formula; system; functional; volume [Å³/atom]; lab value
InN; [11-20] axis strained uniaxially by -1.6%; GFN1-xTB (tight binding); 17.3; unstrained InN (P63mc): volume = 15.39 Å³/atom (diffraction)